## orthorhombic Ag2In (space group Cmcm)
hybrid DFT (HSE06) results
volume: 19.3 Å³/atom

## rhombohedral IrNiSi4 (space group R-3m)
OFR2 results
volume: 14.2 Å³/atom

## rhombohedral LaPdZn2 (space group R3m)
SevenNet-l3i5 (machine-learned potential) results
remark: without LO-TO splitting
highest zone-center phonon: 190 cm-1

## rhombohedral MgLu2GeO6 (space group R-3)
PET-OMat-S (machine-learned potential) results
shear modulus (Hill average): 78.05 GPa
Young's modulus (Hill average): 192.6 GPa
elastic constant C11: 273.9 GPa
elastic constant C12: 105.1 GPa
elastic constant C13: 34.43 GPa
elastic constant C33: 214.6 GPa

## orthorhombic Sc2TiZn3 (space group Cmmm)
DFT-PBEsol results
magnetic moment: 0.03 μB/atom

## orthorhombic BaCaHf2O6 (space group Imm2), using the SrCaHf2O6 cell parameters
hybrid DFT (HSE06) results
theoretical smallest direct gap: 5.759 eV

## rock-salt SnTe (space group Fm-3m)
HISS+SOC results
volume: 31.8 Å³/atom
measured: volume 31.45 Å³/atom (diffraction)

## cubic MoMn2Al (space group Fm-3m), (001) biaxial strain, ε = -4.5%
DFT (r2SCAN) results
remark: doubtful
volume: 14.1 Å³/atom

## tetragonal MgZr4Ag (space group P4/mmm)
DFT-PBEsol results
remark: without LO-TO splitting
highest zone-center phonon: 217 cm-1

## tetragonal Ba2MgF6 (space group I4/mmm), (001) biaxial strain, ε = -0.75%
HSE06+BSE results
binding energy of the lowest direct exciton: 1.298 eV
refractive index at 589 nm with excitons: 1.629

## rhombohedral In5B2PSb6 (space group R3m)
DFT (r2SCAN) results
volume: 28.8 Å³/atom

## tetragonal Ti3B2 (space group P4/mbm)
DFT (LDA) results
density of states within about 0.2 eV of the Fermi level: 1.074 states/eV per atom

## paramontroseite VO2, (010)-plane biaxial strain: +2.4%, cell clamped out of plane
DFT-PBEsol results
magnetic moment: 0.33 μB/atom

## orthorhombic ZrSi2C3 (space group Imm2), (100)-plane biaxial strain: -3.6%, cell clamped out of plane
DFT (r2SCAN) results
theoretical band gap: 0.36 eV

## hexagonal ScZrN (space group P-6m2), (11-20) biaxial strain, ε = +0.75%
PET-MAD-S 1.6 (machine-learned potential) results
lowest optical phonon at the zone centre (negative if imaginary): 61.26 cm⁻¹

## orthorhombic Ga4BSb5 (space group Imm2)
BLYP results
volume: 29.7 Å³/atom